| Formula | Symmetry | Case | Functional | Remark | Result | expt. |
|---|---|---|---|---|---|---|
| rhombohedral Fe-Co compound Fe3Co | R-3m | +1% axial strain along [11-20] at fixed cross-section | EAM (force field) | - | E_strain 0.769 meV/atom; uniaxial stress (tension positive) 2.074 GPa | - |
| Fe | I4/mmm | - | r2SCAN | - | volume 11.4 Å³ per atom | Fe (Im-3m): volume 11.78 Å³/atom (298 K, diffraction) |
| hexagonal LiBiO2 (lithium bismuth oxide) | P-6m2 | - | PBE+D3(BJ) | doubtful | unit cell dimension c 4.557 Å | - |
| rhombohedral Sb1 Sc1 Se2 Te1 | R3m | - | optB88-vdW | doubtful: it includes the strain energy of another functional's geometry | enthalpy of formation -0.82 eV atom⁻¹ | - |
| Pb2ZnO3 | C2/m | - | r2SCAN | doubtful | harmonic mean of the directional hole effective masses 1.160 m₀ | - |
| tetragonal As1 Ga4 P2 Sb1 | I-4 | - | GFN1-xTB (tight binding) | - | incompressibility 63 GPa | - |
| trigonal B1 In1 N2 | P3m1 | - | HSE06 | - | calculated band-gap energy 0.87 eV | - |
| rhombohedral C5 Si1 Sn2 | R3m | - | rVV10 | doubtful: it includes the strain energy of another functional's geometry | enthalpy of formation 1.08 eV atom⁻¹ | - |
| hexagonal La2O2S | - | - | PBE | - | calculated lowest direct band-gap energy E_dir 3.276 eV | - |
| GaAl5As6 | Pmm2 | +3% biaxial strain in the (001) plane | PBE+D4 | - | electron effective mass m* 0.08 m₀ | - |
| BaPbHf2O6 | I4mm | - | mBJ | - | calculated lowest direct band-gap energy E_dir 4.949 eV | - |
| hexagonal LuAl3C3 (lutetium aluminum carbide) | P6_3/mmc | - | PET-MAD-S 1.6 (machine-learned potential) | - | enthalpy of formation -0.51 eV atom⁻¹ | - |
| rhombohedral Li2 Na2 O1 Se1 | R3m | under 12 GPa pressure | HSE06@PBE | - | calculated band-gap energy 3.28 eV | - |
| bcc Sr | - | - | PBEsol | - | volume 51.1 Å³ per atom | Sr (Fm-3m): volume 56.32 Å³/atom (diffraction) |
| L12 YPd3 | Pm-3m | - | PBEsol | - | theoretical density 10.16 g/cm3; mean nearest-neighbour distance 2.868 Å; lattice constant a 4.056 Å; mean distance d_avg of the 12 nearest atoms from the Pd site 2.868 Å | a = 4.069 Å |
| yavapaiite (KFeS2O8) | - | - | PBE+U | - | largest local magnetic moment (spin contribution) 4.360 μ_B | - |
| tetragonal Ni-Ag-Co compound NiAgCo2 | P4mm | - | PBE | - | volume 12.6 Å³ per atom | - |
| TiMoCo | Ima2 | +2.4% biaxial strain in the (100) plane | PBEsol | - | volume 14.1 Å³ per atom | - |
| orthorhombic Pb8 S7 Se1 | Fmm2 | - | LDA | - | volume 24.3 Å³ per atom | - |
| 4H-SiC | - | under 9 GPa pressure | GW (G0W0@PBE) | - | calculated band-gap energy 3.15 eV | SiC (4H, P63mc) at ambient pressure: band gap 3.26 eV (300 K) |
| orthorhombic Al3InN4 (aluminum indium nitride) | Amm2 | ordered variant in Imm2 | WC | doubtful: it includes the strain energy of another functional's geometry | total-energy difference E − E(ordered P-43m) 21.70 meV/atom | - |
| trigonal In2AlN3 (indium aluminum nitride) | P-3m1 | - | r2SCAN | - | volume 11.2 Å³ per atom | - |
| NbWS3Se | P3m1 | -2.4% biaxial strain in the (0001) plane | PBE+D3(BJ) | - | lattice constant a 3.177 Å; unit cell dimension c 12.18 Å; theoretical density 7.047 g/cm3; mean nearest-neighbour distance 2.441 Å; shortest S nearest-neighbour distance 2.401 Å; longest center-to-vertex distance in the S coordination polyhedron 2.441 Å | - |
| tetragonal Fe-Co-Ga compound FeCoGa2 | P4/mmm | - | MACE-MPA-0 (machine-learned potential) | - | volume 12.2 Å³ per atom | - |
| rutile-type ZrO2 | P4_2/mnm | - | WC | doubtful: it includes the strain energy of another functional's geometry | energy difference ΔE with respect to the fluorite structure 29.84 meV/atom | - |
| rhombohedral C1 Mo1 N1 Ti1 | R3m | - | MACE-MPA-0 (machine-learned potential) | without LO-TO splitting | ω_max(Γ) 543 cm-1 | - |
| cubic ZrN | - | - | PBEsol | - | near-Fermi-level density of states (DOS, window half-width ≈ 0.2 eV) 0.323 states/eV per atom; avg. Fermi velocity v_F 10.44 10⁵ m/s; shear modulus (VRH average) 159.2 GPa; VRH Young's modulus 399.1 GPa; single-crystal elastic constant C11 584.0 GPa; single-crystal elastic constant C12 113.1 GPa | shear modulus 153 GPa (rock salt, average shear modulus), Young's modulus 510 GPa (fcc), C11 471 GPa (295 K, neutron scattering), C12 88 GPa (rock salt) |
| WGe | P-6m2 | - | WC+SOC | - | calculated band-gap energy 0.00 eV | - |
| monoclinic MgZn5Se6 (magnesium zinc selenide) | Cm | - | MACE-MPA-0 (machine-learned potential) | - | frequency of the lowest Γ-point optical mode (negative values denote imaginary frequencies) 51.82 cm-1 | - |
| HfVGa4 | Pmmm | - | PET-OMat-S (machine-learned potential) | - | frequency of the lowest Γ-point optical mode (negative values denote imaginary frequencies) 52.09 cm-1 | - |
| rock-salt HfN | Fm-3m | - | MACE-MPA-0 (machine-learned potential) | - | longitudinal acoustic velocity (polycrystalline average) 5.757 km/s; v_t (polycrystal) 3.061 km/s; Debye temperature Θ_D from the average sound velocity 449.2 K | Debye temperature 421 K (B1, calorimetric, computed per mole of metal atoms only, low-temperature specific heat) |
| vacancy-ordered double perovskite Cs2TiCl6 | - | under 3 GPa pressure | PBE | - | volume 27.5 Å³ per atom | Cs2TiCl6 (Fm-3m) at ambient pressure: volume 29.64 Å³/atom (diffraction) |